DFT results

Compound	Space group	Functional	Volume [Å³ per atom]	measured
intermetallic Sc₃Ni₂	R3̄	r2SCAN+rVV10	18	-
intermetallic Ti₃Sn	Pm3̄m	r2SCAN+rVV10	18	-
lithium zirconium nitride	P3̄m1	r2SCAN	10	-
Ta₃Te₂ (tantalum telluride)	I4/mmm	r2SCAN	23	-
MgHgSeS	P3m1	r2SCAN+rVV10	26	-
Cs3VF8	P63mc	r2SCAN+U	19	-
intermetallic TcIn	P4/nmm	r2SCAN+rVV10	18	-
Sm3InN	Pm-3m	r2SCAN	24	volume = 23.64 Å³/atom (diffraction)
TiSb₁₂O₂₀	I23	r2SCANh	15	-
Fe3O2(O2)3	R-3m	r2SCAN+U	11	-
PbCr₂TeO₈	Cmmm	r2SCAN+U	11	-
cubic zirconium oxysulfide	-	r2SCAN	16	volume = 15.40 Å³/atom (diffraction)
Zr₂BSb	P6₃/mmc	r2SCAN	19	-
Cu₂HgSiS₄	I4̄2m	r2SCAN	19	-
Pd₃Pb₂P (palladium lead phosphide)	Cmc2₁	r2SCAN	19	-
β-lithium beryllium silicate	-	HSE06	9	volume = 8.88 Å³/atom (diffraction)
β-indium monoselenide	P6₃/mmc	rev-vdW-DF2	30	-
intermetallic NiIr₂	Immm	r2SCAN	13	-
Cs2Mg2W3O12	P213	r2SCAN	17	volume = 16.94 Å³/atom (296 K, diffraction)
ZrOTe	P4/nmm	r2SCAN+D3	20	-
YInS₃ (yttrium indium sulfide)	P2₁2₁2₁	r2SCAN	22	-
BiScS2	R-3m	r2SCAN+rVV10	24	-
PbZrO₄ (lead zirconium oxide)	I4₁/a	r2SCAN+rVV10	12	-
CuInGeS₄	I4̄	r2SCAN+rVV10	22	-